Computed values

Q: What does evGW0@r2SCAN give for SrGaSiH [P3m1] (-2.4% biaxial strain in the (10-10) plane)?
A: The calculated band gap is 0.93 eV.

Task: estimate the PET-MAD-S 1.6 (machine-learned potential) result for PbCd3Te4 [Pm-3m, #221].
Answer: formation energy -0.42 eV/atom

Q: What does HSEsol give for Cr3Te2Se2 [C2/m, #12] (ferromagnetically ordered)?
A: The calculated band gap is 0.00 eV.

Q: What does r2SCAN+rVV10 give for SO3 [Ama2, #40]?
A: The calculated band gap is 5.62 eV.

Q: What does OFR2 give for In8N3As4P [P3m1, #156] (remark: doubtful: it includes the strain energy of another functional's geometry)?
A: The formation energy is -0.05 eV/atom.

Task: estimate the MACE-MPA-0 (machine-learned potential) result for CuRh2NbTi [Ama2, #40] (remark: without LO-TO splitting).
Answer: highest zone-center phonon 275 cm-1

Task: estimate the HSE06+D3 result for InScTe3 [Cmc2_1, #36] ([100] axis strained uniaxially by -3%).
Answer: longest distance from Te to its first shell of neighbours 2.976 Å and mean transverse strain 0.767 %

Q: What does GGA-PBEsol give for Ga2Ni3Se2 [R-3m, #166]?
A: The formation energy is -0.33 eV/atom.

Q: What does r2SCAN+rVV10 give for Ni2Sc [Fd-3m, #227] (under 5 GPa pressure)?
A: The volume is 12.9 Å³/atom.
As measured, Ni2Sc (Fd-3m) at ambient pressure has a volume of 13.72 Å³/atom (diffraction).

Task: estimate the HSE result for Sn3Si3N8 [C2] (+0.5% uniaxial strain along [001]) (remark: doubtful).
Answer: hole mass (harmonic mean over directions) 1.492 m_e

Task: estimate the GGA-PBEsol result for FeB2 [P6/mmm, #191].
Answer: magnetic moment 0.21 μB/atom

Task: estimate the GGA-PBEsol result for CuBGeS4 [I-4, #82] (remark: without LO-TO splitting).
Answer: highest zone-center phonon 658 cm-1

Task: estimate the v2-sregTM result for MnY3O [P4/mbm, #127].
Answer: density of states within about 0.2 eV of the Fermi level 0.891 states/eV per atom, spin polarisation near the Fermi level -13.85 % and largest spin moment on one atom 3.764 μB

Task: estimate the vdW-DF-cx result for Zn5Au [P-62m, #189].
Answer: calculated band gap 0.00 eV

Task: estimate the r²SCAN result for CaLi4P2 [R-3m].
Answer: onset of strong absorption (10 per μm) 2.739 eV, reflectance at 589 nm 26.18 %, refractive index at 589 nm 3.095, extinction coefficient at 589 nm 0.000, refractive index at 193 nm 1.787 and extinction coefficient at 193 nm 2.103

Q: What does SevenNet-l3i5 (machine-learned potential) give for MoTaNb2 [Fm-3m, #225]?
A: The shear modulus (Hill average) is 22.32 GPa, the Young's modulus (Hill average) is 64.61 GPa, the elastic constant C11 is 257.0 GPa, the elastic constant C12 is 179.5 GPa, the elastic constant C44 is 15.17 GPa and the Poisson's ratio (Hill average) is 0.448.

Task: estimate the HSE06+BSE result for Li4CdN2 [C2/m] (+2.4% biaxial strain in the (0001) plane, other dimensions held).
Answer: median energy of the optical transitions 4.200 eV

Task: estimate the TPSS result for Ca3Au2AgTl3 [P-62m] (remark: doubtful).
Answer: density of states within about 0.2 eV of the Fermi level 0.540 states/eV per atom

Task: estimate the r²SCAN result for SnSc4PTe2 [P2/m, #10].
Answer: density of states within about 0.2 eV of the Fermi level 0.378 states/eV per atom

Q: What does GGA-PBEsol give for Cd3HgS4 [R3m] (+1% biaxial strain in the (11-20) plane)?
A: The onset of strong absorption (10 per μm) is 2.217 eV, the reflectance at 589 nm is 23.48 %, the refractive index at 589 nm is 2.811, the extinction coefficient at 589 nm is 0.412, the refractive index at 193 nm is 1.985 and the extinction coefficient at 193 nm is 1.558.

Q: What does r²SCAN give for reidite (ZrSiO4) [I41/a] (-0.75% biaxial strain in the (110) plane) (remark: doubtful)?
A: The electron effective mass is 3.79 m_e.

Q: What does GGA-PBEsol give for Mn6Bi2P [P-62m] (spins alternating (0001) planes)?
A: The volume is 15.6 Å³/atom.

Q: What does mBJ give for Zr2Hf2S7Se [Cm] (at 4 GPa)?
A: The calculated smallest direct gap is 0.830 eV.

Q: What does HSE give for NbYSrBaO6 [I-4, #82]?
A: The volume is 14.5 Å³/atom.